DFT results

r2SCAN run on Ga2IrLaSi (#107) finished: atomic volume = 19.5 A^3/atom
r2SCAN run on IrLi2Rh (#164) finished: atomic volume = 13.2 A^3/atom
r²SCAN+rVV10 run on SnF4 (Fdd2) finished: atomic volume = 12.8 A^3/atom; vs expt.: SnF4 (I4/mmm): volume = 13.01 Å³/atom (diffraction)
r2SCAN run on Ge3IrLa (#107) finished: atomic volume = 20.0 A^3/atom